Simulation summary

With DFT (r2SCAN), we obtain for LiRe4O12 [I4/mmm] a net magnetic moment of 0.0 μB/atom.
With an optimally tuned hybrid (PBE-based), we obtain for Ti₂GeO₆ [C2] a tuned share of exact exchange at short range of 27.0 % and a spread of the Wannier function that it's tuned on of 1.59 Å².
Calculations on tribarium tungstate [Fm-3m] with DFT (r2SCAN) yield a net magnetic moment of 0.0 μB/atom.
With DFT (r2SCAN), we obtain for perovskite cadmium hafnate a formation energy of -2.8 eV/atom.
With DFT (r2SCAN), we obtain for thallium manganese chromium chloride (TlMnCrCl₆) [F-43m] a formation energy of -1.4 eV/atom.
With DFT (PBE), we obtain for lutetium tantalum oxide (Lu₄Ta₂O₁₁) [Cm] a volume of 12 Å³/atom.
With DFT (r2SCAN), we obtain for Eu2HOBr [Cmme] a net magnetic moment of 2.8 μB/atom.
Experiment gives PbBiO2Cl (Cmcm) a volume of 19.49 Å³/atom (diffraction). Calculations on PbBiO₂Cl [P4/mmm] with r2SCAN+rVV10 yield a volume of 19 Å³/atom.
Calculations on vanadium iron boride (V₂FeB₆) [R-3m] with DFT (r2SCAN) yield a density of 5.29 g/cm³, an energy above competing phases of 29 meV/atom, a cohesive energy of 6.23 eV/atom and a states at Fermi level of 0.33 per eV per atom.
Calculations on sodium indium fluoride (NaInF₄) [P1] with DFT (r2SCAN) yield a volume of 11 Å³/atom.
With DFT (r2SCAN), we obtain for V₃ClF₅ [Cmmm] a volume of 14 Å³/atom.
With DFT (r2SCAN), we obtain for sodium lithium vanadium hydride (Na₂LiVH₆) [P2₁/c] a volume of 10 Å³/atom.
When KN3 (I4/mcm) is measured, the density is 2.04 g/cm³ (293 K). With DFT (r2SCAN), we obtain for potassium azide [R-3m] a density of 2.02 g/cm³ and a cohesive energy of 3.94 eV/atom.
Calculations on manganese zirconium bromide (MnZrBr₆) [R3] with r2SCAN+U+rVV10 (remark: the magnetic order is undecided) yield a largest atomic moment of 4.54 μB, a magnetisation of 0.24 T and a lead of parallel spins over the best other order of 0.0 meV per magnetic atom.
Calculations on KBiCdO4 [P2/m] (no spin) with r2SCAN+rVV10 yield a volume of 15 Å³/atom.
With r2SCAN+rVV10, we obtain for La2TeI2 [R-3m] a formation energy of -1.7 eV/atom.
Calculations on sodium yttrium oxide [I4₁/amd] with DFT (r2SCAN) yield a density of 4.42 g/cm³ and a cohesive energy of 5.77 eV/atom.
Calculations on MgSO3·5H2O [P1] with DFT (r2SCAN) yield a volume of 9 Å³/atom.
Calculations on nickel palladium germanide (NiPdGe₂) [Pmn2₁] with DFT (r2SCAN) yield a bulk modulus of 141 GPa.
Calculations on yttrium aluminum telluride (YAlTe₃) [R3m] with DD-r2SCANH with spin-orbit coupling yield a calculated band gap of 1.2 eV.
Calculations on Ba2ThP2 [R-3m] with DFT (PBEsol) yield a logarithmic mean energy of the phonons that couple of 14.4 meV and a product of λ and the phonons' mean square energy of 68 meV².
Calculations on Tl3SbSe3 [R3m] with optB86b-vdW yield a calculated least direct gap of 0.98 eV.
Calculations on the Mn-Ni-Cu-Al compound Mn₂Ni₄CuAl [I4/mmm] with DFT (r2SCAN) yield a largest atomic moment of 3.65 μB, a magnetisation of 1.22 T, a size of the spin polarisation at Fermi level of 14 % and a lead of parallel spins over the best other order of 58.2 meV per magnetic atom.
Calculations on the Ba-Hg-Al compound BaHgAl [Pnma] with DFT (LDA) yield a net magnetic moment of 0.0 μB/atom.
Calculations on LaPt2Sn2 [Pmmn] with DFT (r2SCAN) yield a calculated band gap of 0.0 eV.
With a fit to the RPA's screening (on r2SCAN's bands), we obtain for Zn₄Te₃S [P-43m] an inverse range of the screening of 1.20 Å⁻¹.
Calculations on Ra₂SbSe [C2/m] with DFT (r2SCAN) yield a calculated band gap of 0.3 eV.
Calculations on cesium potassium gold oxide (CsK₂AuO₂) [Pnma] with DFT (r2SCAN) yield an electronic permittivity by r2SCAN of 3.42.
With hybrid DFT (HSE06), we obtain for rubidium zinc sulfide (Rb₂Zn₃S₄) [Ibam] a calculated band gap of 3.7 eV.
Calculations on CaICl [P3m1] with r2SCAN+rVV10 yield a formation energy of -2.3 eV/atom.
Calculations on KH₄IF₄ [Amm2] with DFT (r2SCAN) yield a density of 2.34 g/cm³, an energy above competing phases of 24 meV/atom and a cohesive energy of 3.15 eV/atom.
With r2SCAN+U+rVV10, we obtain for FeH₂BO₃(OH) [P-1] a formation energy of -1.6 eV/atom.